r²SCAN+SOC gives AgAl7 (space group Pmmm) a D(E) averaged from about 0.2 eV below to about 0.2 eV above EF of 0.382 states/eV per atom.

DFT (LDA) predicts that Ti2NiAu (space group P4mm) (+1.2% biaxial strain in the (100) plane) has a D(E) averaged from about 0.2 eV below to about 0.2 eV above EF of 0.712 states/eV per atom, an average Fermi velocity of 3.023 10⁵ m/s, a strain-induced change in total energy of 2.501 meV per atom and an average in-plane stress (tensile positive) of 2.335 GPa.

TM predicts that SrNiO3 (space group Pm-3m) (remark: doubtful) has a spin polarisation in the vicinity of the Fermi level of -41.15 %.

r²SCAN+SOC gives TiTaGe (space group P4/nmm) a volume per atom of 17.0 Å^3/atom.

DFT-r2SCAN predicts that CaCu2InS4 (space group I-42m) has a volume per atom of 19.9 Å^3/atom.

r²SCAN+D3(BJ)+SOC predicts that In3Ga2P2Sb3 (space group C2) has a volume per atom of 28.1 Å^3/atom.

r²SCAN+SOC gives Ta3Mo5 (space group Amm2) a D(E) averaged from about 0.2 eV below to about 0.2 eV above EF of 0.522 states/eV per atom.

DFT-r2SCAN predicts that RbScGeBr3Cl3 (space group P1) has a lowest zone-centre optic mode frequency (negative when imaginary) of 20.82 cm-1, an ε∞ (isotropic average) of 3.279 and a directionally averaged long-wavelength refractive index of 1.811.

MACE-MPA-0 (machine-learned potential) gives Sc3InO (space group Pmmm) (remark: without LO-TO splitting) a maximum zone-center phonon frequency (no LO-TO splitting) of 395 cm-1.

MS-B86bl predicts that CAsO3 (space group R-3m) has an average electron effective mass of 0.31 m_e.

DFT-HSE06 predicts that CsCdP (space group P4/nmm) has an enthalpy of formation of -0.40 eV per atom.

DFT-HSE06 gives WPd2Ag (space group P4/mmm) a D(E) averaged from about 0.2 eV below to about 0.2 eV above EF of 0.348 states/eV per atom, an average Fermi velocity of 7.121 10⁵ m/s, a Voigt–Reuss–Hill shear modulus of 74.25 GPa, a Young's modulus (Voigt–Reuss–Hill average) of 195.4 GPa, an elastic stiffness constant C11 of 342.7 GPa and an elastic stiffness constant C12 of 84.98 GPa.

rVV10 predicts that Cu2VTeS3 (space group Cm) (-0.75% biaxial strain in the (001) plane) has a volume per atom of 22.5 Å^3/atom.

DFT-r2SCAN predicts that La2Rh3Ge (space group R-3m) (-1.5% biaxial strain in the (0001) plane) (remark: without LO-TO splitting) has a maximum zone-center phonon frequency (no LO-TO splitting) of 252 cm-1.

DFT-r2SCAN gives LaPdZnPb2 (space group I-4m2) an enthalpy of formation of -0.45 eV per atom.

r²SCAN0 gives K4Na2AsP (space group P-6m2) a computed band gap Eg of 1.72 eV.

DFT-PBEsol gives Hf3InN (space group Pmmm) a D(E) averaged from about 0.2 eV below to about 0.2 eV above EF of 0.648 states/eV per atom, a Drude ħω_p (rms average over x, y and z) of 3.468 eV and a ρ0λ averaged over transport directions of 15.62 10⁻¹⁶ Ω m².

DFT-r2SCAN predicts that In3AlAs3Sb (space group Pmm2) has a lowest zone-centre optic mode frequency (negative when imaginary) of 52.16 cm-1.

r²SCAN+D3(BJ)-ATM gives CaMgZn2Bi2N6 (space group P1) an average electron effective mass of 0.09 m_e.

DFT-HSE06 gives Y2Fe2CSi2 (space group C2/m) (at 1.5 GPa) a volume per atom of 14.9 Å^3/atom.

As measured, unstrained In2O3 (cubic bixbyite, Ia-3) has a highest zone-centre phonon of 628 cm⁻¹ (powder, 300 K, Raman scattering). r²SCAN+D4 predicts that In2O3 (space group Pbcn) (+1.5% uniaxial strain along [010], other dimensions held) (remark: without LO-TO splitting) has a maximum zone-center phonon frequency (no LO-TO splitting) of 613 cm-1.

HISS gives Ti3Mo2 (space group R-3m) (+2% biaxial strain in the (0001) plane, other dimensions held) a lowest zone-centre optic mode frequency (negative when imaginary) of 107.0 cm-1.

DFT-PBEsol predicts that Sr2CaS3 (space group P-3m1) (remark: without LO-TO splitting) has a maximum zone-center phonon frequency (no LO-TO splitting) of 289 cm-1.

DFT-PBEsol predicts that FeGa2Te4 (space group P-42m) (remark: not the ground state) has a D(E) averaged from about 0.2 eV below to about 0.2 eV above EF of 0.456 states/eV per atom, a spin polarisation in the vicinity of the Fermi level of -58.00 % and a largest on-site spin moment of 3.071 μ_B.